First-principles data

With r2SCAN+rVV10, we obtain for Ca2BiO4 (Pbam) (remark: with spin-orbit coupling) a decomposition energy (negative if stable) of 47 meV/atom.
Calculations on Cu2In2SiS6 (Cc, no. 9) with HSE06 yield a calculated VBM–CBM gap of 1.7 eV.
Calculations on AgMg2InSe4 (Cm) (temperature: 300) with Boltzmann equation in the hybrid HSE06 yield a mean phonon thermal conductivity at 300 K from Boltzmann transport with the HSE06 hybrid functional of 1.74 W/m·K, a min. principal κL (300 K, BTE, HSE06) of 1.43 W/m·K, a HSE06 Boltzmann-transport lattice thermal conductivity anisotropy (highest/lowest direction) at 300 K of 1.52, an average phonon broadening relative to mode frequency at 300 K from the BTE with the HSE06 hybrid functional of 3.17 % and a wave-like tunneling fraction of κL at 300 K from the Boltzmann transport equation with HSE06 of 5.48 %.
With HSEsol, we obtain for Ba3SeO6 (R-3, no. 148) a static k value of 18.
With the Bethe-Salpeter equation for an X-ray absorption spectrum (on r2SCAN's bands), we obtain for SnGeO4 (P2/c, no. 13) (remark: at one of O's 2 sites) a BSE absorption cross-section at the first O K-edge peak of 1.80 Mb.
Calculations on NaNiCo3O8 (C2/m, no. 12) with r2SCAN+U yield a formation energy of -1.1 eV per atom.
Calculations on Ag2BeSiSe4 (I-4, no. 82) with HSE06, with r2SCAN's spin-orbit correction yield a calculated photodiode band gap of 2.40 eV.
Calculations on PdPt4 (Immm, no. 71) with r2SCAN yield a mass per unit volume of 19.35 g cm⁻³, a decomposition energy (negative if stable) of 6 meV/atom, a cohesive energy (E_coh) of 5.38 eV per atom and a density of states at the Fermi energy of 1.60 per eV per atom.
Calculations on CsCl-type CsAu (Pm-3m, no. 221) with r2SCAN yield a volume per atom of 39 Å³ per atom. As measured, CsAu (Pm-3m) has a volume of 38.71 Å³/atom (diffraction).
With linear response in r2SCAN, we obtain for Zr4N3 (C2/m) a total EPC strength of 0.45.
Calculations on Ba3Sc4O9 (R-3m) with r2SCAN+rVV10 yield a mass per unit volume of 5.36 g cm⁻³, a decomposition energy (negative if stable) of -20 meV/atom and a cohesive energy (E_coh) of 6.67 eV per atom.
Calculations on Rb2InTe2 (P21/c, no. 14) with r2SCAN+rVV10 yield a mass per unit volume of 4.31 g cm⁻³, a decomposition energy (negative if stable) of 25 meV/atom and a cohesive energy (E_coh) of 2.84 eV per atom.
With r2SCAN, we obtain for the AcIr3Zn2 (21-32) surface (P6/mmm, no. 191) an E_vac − EF of 4.0 eV.
With PBEsol, we obtain for La2ZnTiO6 (P21/c, no. 14) a formation energy of -3.1 eV per atom.
Calculations on Ni6ZnSn (Fm-3m, no. 225) with r2SCAN yield a G-modulus of 85 GPa and a Young's modulus of 221 GPa.
With r2SCAN, we obtain for chalcopyrite ZnSnP2 (I-42d, no. 122) a percentage of the positive CTE contribution offset by negative-Grüneisen modes at 300 K (r2SCAN) of 8 %, an αV/3 at 300 K (r2SCAN, full QHA) of 6.4 ppm/K, a largest principal thermal expansion coefficient at 300 K calculated with r2SCAN of 6.4 ppm/K, a lowest principal thermal expansivity at 300 K from r²SCAN of 6.1 ppm/K and a r2SCAN linear CTE along the least expanding axis at 300 K of 6.1 ppm/K.